Calculated properties

crystal	symmetry	case	functional	remark	result	expt.
Sn₃Se₄S₂	-	nanosheet, uniaxial strain of +2% in the sheet plane, transverse to the shortest primitive vector	DFT-r2SCAN	-	E_vac − E_CBM 5.4 eV	-
Co₆ZrSiGe₅	P6mm	(0001)-plane biaxial strain: +3%	DFT-PBEsol	-	(0001) out-of-plane strain -1.525 %	-
potassium triiodomercurate	Pm3̄m	-	DFT-r2SCAN	-	ρ 4.814 g/cc; mean distance to the closest neighbouring atom 3.238 Å; length of lattice vector a 5.981 Å; Hg-site bond length averaged over the 6 nearest neighbours 2.991 Å	-
InBP₂	P6̄m2	-	rVV10	doubtful: the cell is unstable against strain in DFT	elastic constant C11 103.7 GPa; elastic constant C12 144.5 GPa; elastic constant C13 6.62 GPa; elastic constant C33 18.02 GPa; elastic constant C44 2.41 GPa	-
MoSeS	P-3m1	-	GW (G0W0 from LDA)	doubtful: the step to a band edge, which was taken from another method's bands, may not hold here	computed band gap Eg 1.1 eV	MoSeS (P3m1): optical gap = 1.68 eV (film, 1 layer, photoluminescence)
scandium aluminate	C2/m	-	MACE-MPA-0 (machine-learned potential)	-	G_Hill 80.97 GPa; Hill Young's modulus EH 207.9 GPa; Poisson's ratio from the Hill-averaged bulk and shear moduli 0.284; polycrystalline longitudinal sound velocity 8.821 km s⁻¹; transverse sound velocity vt of the polycrystalline aggregate 4.847 km s⁻¹; Debye characteristic temperature from elastic data 711.5 K	ScAlO3 (Pnma): longitudinal speed of sound = 9.25 km/s (polycrystal, bulk density 4.15 g/cm3); ScAlO3 (perovskite, Pnma): shear modulus = 140 GPa (isotropic aggregate value), transverse speed of sound = 5.72 km/s (isotropic aggregate value)
LaAl₃C₃	P6₃/mmc	P = 6 GPa	DFT-PBEsol	-	average DOS within approximately ±0.4 eV of the Fermi level 0.198 states/eV per atom	-
MgZn₂O₃	Cmc2₁	-	MACE-MPA-0 (machine-learned potential)	-	formation energy -2.0 eV atom⁻¹	-
Eu₃Pd₆Sn₅	Pmmn	-	PBE+U	-	volume per atom 22 A^3/atom	-
ThSbSe	P4/nmm	-	DFT-PBEsol	-	lowest Γ-point phonon frequency excluding acoustic modes (imaginary reported as negative) 56.08 cm⁻¹	-
R-phase bismuth ferrite	-	(0001)-plane biaxial strain: -0.75%	DFT-PBEsol	-	computed lowest direct band-gap energy E_dir 0.821 eV	-
hexagonal-diamond Ge	P63/mmc	-3% biaxial strain in the (0001) plane	DFT-r2SCAN	-	energy relative to the unstrained structure 25.78 meV per atom; average in-plane stress (tensile positive) -6.394 GPa	-
PtIn₂	Fm3̄m	-	MS2	-	average DOS within approximately ±0.2 eV of the Fermi level 0.372 states/eV per atom; mean Fermi velocity ⟨vF⟩ 11.59 10⁵ m/s	-
Lu₄Ti₃O₁₂	R3̄	P = 4 GPa	DFT-r2SCAN	-	conduction-band effective mass 1.42 m_0	-
FeCoB2	Pmn21	+1.5% biaxial strain in the (010) plane, other dimensions held	MACE-MPA-0 (machine-learned potential)	-	energy relative to the unstrained structure 6.517 meV per atom; average in-plane stress (tensile positive) 8.715 GPa	-
hexagonal cadmium telluride	-	-	DFT-PBE	-	elastic constant C33 63.28 GPa; elastic constant C44 11.34 GPa; Poisson's ratio from the Hill-averaged bulk and shear moduli 0.332; polycrystalline longitudinal sound velocity 3.102 km s⁻¹; transverse sound velocity vt of the polycrystalline aggregate 1.555 km s⁻¹; Debye characteristic temperature from elastic data 157.3 K	CdTe (F-43m): Poisson's ratio = 0.4, longitudinal speed of sound = 3.08 km/s; CdTe (cubic, F-43m): Debye temperature = 162 K (300 K); CdTe (zincblende, F-43m): transverse speed of sound = 1.7 km/s (300 K)
PtNi₃Ti₂Si₂	Pm	+2.4% strain along [001], no Poisson relaxation	rSCAN	-	average DOS within approximately ±0.2 eV of the Fermi level 0.437 states/eV per atom	-
CdIn₂SiO₆	P6̄m2	-	DFT (LDA)	-	formation energy -1.8 eV atom⁻¹	-
ordered Zr₀.₂₅Ti₀.₇₅Se₂	P4̄m2	-	GFN1-xTB (tight binding)	-	volume per atom 23 A^3/atom	-
InScO₃	P6₃/mmc	-	SevenNet-l3i5 (machine-learned potential)	-	volume per atom 13 A^3/atom	-
Pd₂AuAgZn₂	P6̄m2	-	DFT-PBE	-	average DOS within approximately ±0.2 eV of the Fermi level 0.278 states/eV per atom	-
TaNb2WRu2	P4mm	+1.5% biaxial strain in the (110) plane, other dimensions held	SevenNet-l3i5 (machine-learned potential)	-	energy relative to the unstrained structure 9.792 meV per atom; average in-plane stress (tensile positive) 6.086 GPa	-
Fe₃PtNi₃	R3m	(0001)-plane biaxial strain: -1.2%	EAM (force field)	-	volume per atom 12 A^3/atom	-
MgGeO₂	C2/m	-	GLLB-SC	doubtful: the k-points may have missed a band edge, or a crossing of bands	conduction-band effective mass 0.60 m_0	-